| compound | space group | system | functional | remark | result | measured |
|---|---|---|---|---|---|---|
| ordered WS₀.₅Se₁.₅ | - | free-standing 2D crystal, uniaxial strain εyy = +2%, y in-plane and ⊥ shortest lattice vector | DFT-r2SCAN | doubtful | EA 3.74 eV | - |
| rhombohedral BaTiO₃ | - | +1% isotropic strain within the (0001) plane | DFT-PBEsol | - | average volume per atom 13.0 A^3/atom | unstrained BaTiO3 (R3m): volume = 12.85 Å³/atom (diffraction) |
| beta-Si3N4 | P63/m | at 6 GPa | DFT-PBE | - | reciprocal of the direction-averaged inverse hole effective mass 1.031 m_0 | - |
| CdFeSe₂ | Cm, #8 | - | SevenNet-0 (machine-learned potential) | doubtful | E_f -0.28 eV/atom | - |
| Sr₄AlTaO₈ | C2/m, #12 | - | DFT-PBE | - | theoretical band-gap energy 3.05 eV | - |
| Zr₃Ga₂ | P4/mbm, #127 | under biaxial strain of +1.5% in the (001) plane, other dimensions fixed | PET-OMAD-S (machine-learned potential) | - | ΔE vs. the undeformed cell 6.606 meV per atom; average in-plane normal stress (+ tensile, − compressive) 3.536 GPa | - |
| CrMnTe₂ | Pmma, #51 | relaxed from Pmma | DFT-r2SCAN | doubtful: it relaxed to a cell whose proportions differ from the given one's by over 8% | E_f -0.43 eV/atom | - |
| V₃ReS₄Se₄ | P-6m2, #187 | - | PBE+D3(BJ) | - | cell parameter a 3.233 Å; cell length c 23.84 Å; mass density 6.025 g/cm^3; ⟨dNN⟩ 2.409 Å | - |
| Mg6S3SeTe2 | Pmm2 | - | DFT-PBEsol | - | mass density 3.026 g/cm^3; ⟨dNN⟩ 2.538 Å; cell parameter a 4.246 Å; lattice constant b 4.248 Å; cell length c 17.53 Å; average nearest-neighbor distance at the 4-coordinate Mg site 2.583 Å | - |
| Fe₃Pd | C2/m, #12 | - | DFT-PBEsol | - | average volume per atom 12.3 A^3/atom | Fe3Pd (Pm-3m): volume = 13.91 Å³/atom (diffraction) |
| Sn₄CGe₃ | Amm2, #38 | - | DFT (LDA) | - | E_f 0.42 eV/atom | - |
| ordered MoS₁.₅Te₀.₅ | P3m1, #156 | -4.5% isotropic strain within the (0001) plane | r2SCAN+D3(BJ) | - | cell parameter a 3.108 Å; cell length c 12.99 Å; mass density 6.349 g/cm^3; ⟨dNN⟩ 2.432 Å; d_min(Mo–first shell) 2.369 Å; d_max from Mo to its first coordination shell 2.689 Å | - |
| BiSb | P4/mmm | started as P4/mmm | PBEsol+D3(BJ) | doubtful | average Fermi velocity 12.90 10⁵ m/s | - |
| InGa₂N₃ | I-4m2, #119 | - | DFT-PBEsol | - | C33 236.0 GPa; C44 115.5 GPa; νH 0.288; HV (empirical estimate) 12.46 GPa; vL (polycrystal) 6.536 km/s; speed of sound (shear waves, polycrystal) 3.566 km/s | - |
| AgAuSe | Cmme, #67 | - | DFT-PBE | - | mass density 7.106 g/cm^3; ⟨dNN⟩ 2.446 Å; cell parameter a 7.537 Å; lattice constant b 8.733 Å; cell length c 5.450 Å; average nearest-neighbor distance at the 4-coordinate Ag site 3.131 Å | - |
| NiAg₉Al₂ | P-3m1, #164 | P = 2.5 GPa | DFT-r2SCAN | - | N(E) within ~0.4 eV of EF 0.373 states/eV per atom | - |